L12 TmAl3: calculated and measured properties

Density. Calculations give 5.62 g/cm³ with r²SCAN and 5.671 g/cm³ with GGA-PBEsol. Experiment gives 5.598 g/cm³ (X-ray density).

Lattice constant a. Calculations give 4.181 Å with GGA-PBEsol. Measurements give 4.194 Å.